Computed values

Sc4YBN6 (P3m1, No. 156) | DFT-PBEsol | CBM effective mass: 0.39 m_0
wurtzite BeSe, -3% biaxial strain parallel to (0001) | DFT-r2SCAN | average volume per atom: 16.4 Å³ per atom
CaF2 (Pnma) | DFT-PBEsol | average volume per atom: 12.2 Å³ per atom [experiment: CaF2 (Fm-3m): volume 13.59 Å³/atom (298 K, diffraction)]
ordered Cd0.5Zn0.5SnO2 (P4mm, No. 99), at 2 GPa | r2SCAN+D3(BJ) | lattice constant a: 3.894 angstrom | lattice constant c: 7.609 angstrom | mass per unit volume: 6.898 g/cc | avg. NN distance rNN: 2.129 angstrom | mean distance d_avg of the 4 nearest atoms from the Cd site: 2.220 angstrom
Co2PtNi9 (P4/mmm, No. 123) | EAM (force field) | lowest ω_opt(Γ) (< 0 if imaginary): 89.59 cm^-1
2H-WSe2 (P63/mmc), at 1 GPa | GW (G₀W₀@PBE) | theoretical energy gap: 1.15 eV [experiment: WSe2 (2H, P63/mmc) at ambient pressure: band gap 1.2 eV (bulk, indirect)]
zinc-blende Si0.5Ge0.5 | PET-MAD-S 1.6 (machine-learned potential) | Hill-averaged shear modulus GH: 47.42 GPa | Hill Young's modulus EH: 118.3 GPa | E − E(P-6m2): -13.07 meV/atom | Poisson's ratio νH in the Hill approximation: 0.247 | HV (empirical estimate): 7.161 GPa | polycrystalline P-wave velocity: 6.013 km/s
DyLaRu6C4 (P6/mmm, No. 191), +3.6% equibiaxial strain in (11-20), other strain components zero | DFT-PBE | magnetization M: 0.40 μB/atom
Ca3Ga2O5Cl2 (I4/mmm, No. 139), uniaxial strain ε = -2% along [110] | PBE+D3 | theoretical lowest direct band-gap energy E_dir: 3.312 eV
In6NP3Sb2 (P3m1, No. 156), uniaxial strain ε = -0.8% along [1-100] | DFT-r2SCAN | energy difference ΔE with respect to the unstrained lattice: 0.326 meV/atom | σ (uniaxial, tension positive): -0.491 GPa
ScGe2SbS5, freestanding sheet, +1% uniaxial strain along the shortest lattice vector | CHGNet 0.3.0 (machine-learned potential) | energy difference ΔE with respect to the unstrained lattice: -2.467 meV/atom | uniaxial stress (tension positive): 0.142 N/m
La2CuAl (P4/mmm, No. 123) | DFT-PBE (remark: without LO-TO splitting) | maximum zone-center phonon frequency (no LO-TO splitting): 213 cm^-1
ordered Zr0.5Ti0.5S2 (P-4m2, No. 115), at 16 GPa | HSE06+D3(BJ) | theoretical lowest direct band-gap energy E_dir: 1.034 eV
CdZrO2Se (P4/mmm, No. 123) | DFT (LDA) | density of states within about 0.2 eV of the Fermi energy: 0.224 states/eV per atom
GaBP2 (R3m, No. 160) | PW91 | lowest ω_opt(Γ) (< 0 if imaginary): 72.78 cm^-1
NaAuB2Te4 (I422), on the lattice of NaAgB2Te4 | DFT-PBE | theoretical energy gap: 0.00 eV
rock-salt ScN | DFT-r2SCAN | average volume per atom: 11.5 Å³ per atom [experiment: volume 10.94 Å³/atom (diffraction)]
ordered PtSi0.25Ge0.75 (Pm, No. 6) | DFT-r2SCAN (remark: doubtful: it includes the strain energy of another functional's geometry) | formation energy per atom: -0.52 eV per atom
CaPbZr2S6 (Pmm2) | DFT-r2SCAN (remark: doubtful: it relaxed to a cell whose proportions differ from the given one's by over 8%) | CBM effective mass: 0.45 m_0
ordered ZrGe0.5Si0.5O4 (I-4, No. 82), +3% biaxial strain parallel to (110) | rigid-ion Morse (force field) | average volume per atom: 10.7 Å³ per atom
InBiS2 (P3m1), at 4.5 GPa | DFT (LDA) | average volume per atom: 26.9 Å³ per atom
cubic TaC | SCAN | bulk modulus K: 349 GPa [experiment: bulk modulus 330 GPa (298 K, isothermal)]
MoSe2, sheet | DFT-r2SCAN | EA: 3.85 eV
ordered Cs0.5Rb0.5Cl4 (Pc, No. 7) | AM05 (remark: doubtful: it includes the strain energy of another functional's geometry) | formation energy per atom: -0.82 eV per atom
SrSnBr4 (P4/nmm), at 1 GPa | PBE0@PBE | theoretical energy gap: 4.03 eV
alpha-PbO2-type TiO2, -3% biaxial strain parallel to (010) | GFN1-xTB (tight binding) (remark: doubtful) | CBM effective mass: 3.83 m_0 [experiment: unstrained TiO2 (anatase, I41/amd): electron mass 1 m_e (single crystal)]
ordered W0.5Mo0.5S0.5Se1.5 (Cm, No. 8), sheared by +1.8% between the [010] and [100] axes | PBE+D3(BJ) | static dielectric constant: 13.9
In2PSb (P-4m2) | PET-MAD-S 1.6 (machine-learned potential) | bulk modulus K: 52 GPa
ordered In0.125Ga0.875Se (P3m1, No. 156), sheared by +3.6% between the [1-100] and [0001] axes | PBE+D3(BJ) | CBM effective mass: 0.10 m_0
EuCdZnP2 (P3m1) | DFT-r2SCAN | magnetization M: 1.40 μB/atom
orthorhombic MoGe2, uniaxial strain ε = +2% along [001] | DFT-PBE | average volume per atom: 16.2 Å³ per atom [experiment: unstrained MoGe2 (Pnma): volume 15.65 Å³/atom (diffraction)]
In3P2As (P3m1) | DFT (LDA) | average volume per atom: 25.7 Å³ per atom